{"formula": "tetragonal CoPt4CrP", "sg": "P4/mmm", "xc": "BEEF-vdW", "net magnetic moment μ [μB per atom]": 0.7}
{"formula": "L21 AlCo2Nb", "case": "under 8 GPa", "xc": "PBEsol+SOC", "remark": "doubtful: the smearing may have much effect on the result", "net magnetic moment μ [μB per atom]": 0.5, "experiment": "AlCo2Nb (L2_1, Fm-3m) at ambient pressure: saturation moment per atom 0.338 μB"}
{"formula": "β-MnO2", "sg": "P42/mnm", "case": "+1.5% biaxial strain in the (001) plane", "xc": "SCAN", "net magnetic moment μ [μB per atom]": 0.0}
{"formula": "D019 Co3W", "case": "(10-10)-plane biaxial strain: +0.8%", "xc": "DFT-r2SCAN", "net magnetic moment μ [μB per atom]": 0.5}
{"formula": "tetragonal Ru2CeAs2", "sg": "I4/mmm", "xc": "DFT (LDA)", "net magnetic moment μ [μB per atom]": 0.0, "experiment": "saturation moment per atom 0.234 μB (powder, in a saturating field, along c, 2 K, high-field magnetisation along the easy axis)"}
{"formula": "trigonal V2W2Se3Te5", "sg": "P3m1", "xc": "r2SCAN+rVV10", "net magnetic moment μ [μB per atom]": 0.2}
{"formula": "rhombohedral ReAg3Sc3Se8", "sg": "R-3m", "xc": "DFT-HSE06", "net magnetic moment μ [μB per atom]": 0.2}
{"formula": "trigonal Pt2Co3", "sg": "P-3m1", "case": "(0001)-plane biaxial strain: +0.75%", "xc": "WC", "net magnetic moment μ [μB per atom]": 1.1}
{"formula": "monoclinic H2V2O5", "sg": "C2/m", "case": "+2.4% biaxial strain parallel to (001), zero out-of-plane strain", "xc": "DFT-PBEsol", "net magnetic moment μ [μB per atom]": 0.2}
{"formula": "W2VTe4Se2", "sg": "P3m1", "xc": "rVV10", "net magnetic moment μ [μB per atom]": 0.1}
{"formula": "TaMnPtRh", "sg": "I-4m2", "xc": "DFT-PBEsol", "net magnetic moment μ [μB per atom]": 0.0}
{"formula": "hexagonal Al4Co2Sc3", "sg": "P-6", "case": "ferromagnetic (0001) planes stacked antiferromagnetically", "xc": "DFT-PBEsol", "net magnetic moment μ [μB per atom]": 0.1}
{"formula": "Ni2O3", "sg": "Cmcm", "xc": "AM05", "net magnetic moment μ [μB per atom]": 0.4}
{"formula": "MnIr3O8", "sg": "R-3m", "case": "-1% uniaxial strain along [11-20]", "xc": "DFT-HSE06", "remark": "doubtful: the cells may be in different spin or electronic states, so their differences needn't come from the stated change", "net magnetic moment μ [μB per atom]": 0.2}
{"formula": "tetragonal MnK2CsSe4", "sg": "I-42m", "xc": "LDA+U", "net magnetic moment μ [μB per atom]": 0.2}
{"formula": "Na2ReF6", "sg": "P-3m1", "xc": "DFT (LDA)", "net magnetic moment μ [μB per atom]": 0.3}